Computed values

Within DFT (r2SCAN), Ni5ZnGe3 in P6_3/mcm is found to have a volume per atom of 11.9 A^3/atom. Within SCAN, ScAl3C3 in Pnma is found to have a volume per atom of 11.5 A^3/atom. Experiment gives ScAl3C3 (P63/mmc) a volume of 11.68 Å³/atom (diffraction). MgZn5O6 in Pmn2_1 was studied in hybrid DFT (HSE06), where its volume per atom equals 12.5 A^3/atom. Li2ZnSe2 in P-4m2 was studied in r²SCAN+rVV10, where its volume per atom equals 19.5 A^3/atom.